At the DFT (LDA) level, cubic SZO (remark: doubtful: it includes the strain energy of another functional's geometry) shows a ΔHf of -3.59 eV atom⁻¹. Experiment gives SrZrO3 (Pnma) a formation enthalpy of -1778.2 kJ/mol, or -3.686 eV/atom (298 K).
At the HSE06@PBE level, BeZnSeTe [P3m1] (-1.5% biaxial strain in the (0001) plane) shows a calculated Eg^dir of 2.048 eV.
According to DFT-PBEsol, RuWO5 [I4mm] (on the lattice of SnWO5) has a mean nearest-neighbour distance of 1.856 Å and an average distance from the Ru site to its 5 nearest neighbors of 1.977 Å.
At the DFT-PBE level, Ga4AlAsPSb3 [P1] shows a lattice constant a of 7.302 Å, a length of lattice vector b of 8.460 Å, a unit cell dimension c of 9.445 Å, a ρ_calc of 4.845 g/cm^3 and a mean nearest-neighbour distance of 2.533 Å.
At the SevenNet-0+D3(BJ) (machine-learned potential) level, Sr2InTaO6 [P4/mmm] shows an elastic stiffness c44 of 47.73 GPa, a ν_VRH of 0.295, a longitudinal wave speed cL in a polycrystal of 6.051 km s⁻¹, a speed of sound (shear waves, polycrystal) of 3.265 km s⁻¹ and a ΘD (elastic) of 451.5 K.
At the DFT (LDA) level, In3BN4 [Cm] shows a volume per atom of 12.5 Å³/atom.
According to DFT (LDA), Fe3Ge [Pm-3m] has a ΔHf of -0.10 eV atom⁻¹.
According to DFT (LDA), CaCuP [P63/mmc] (-3% uniaxial strain along [0001]) has a calculated Eg of 0.00 eV. Experiment gives CaCuP (hexagonal, planar Cu-P sheets, P63/mmc) an optical gap of 2.5 eV (film, optical transmission and reflection).
According to DFT-PBE, Mg10GeBi [C2] (+1.6% biaxial strain in the (001) plane) has a distance from Bi to its farthest first-shell neighbor of 3.300 Å and an out-of-plane strain normal to (001) of -1.656 %.
According to PET-OMat-S (machine-learned potential), Ni6GeSi5 [Pmm2] (-1.2% biaxial strain in the (001) plane) has an E(ε) − E(0) of 3.035 meV/atom and a ⟨σ∥⟩ (tension positive) of -3.499 GPa.
According to RPBE, LiTl2Bi3Se6 [C2/m] (remark: doubtful: it includes the strain energy of another functional's geometry) has a ΔHf of -0.48 eV atom⁻¹.
At the DFT-PBE level, LaTa3O9 [C2/m] (-1.6% uniaxial strain along [001]) shows a calculated Eg^dir of 2.463 eV.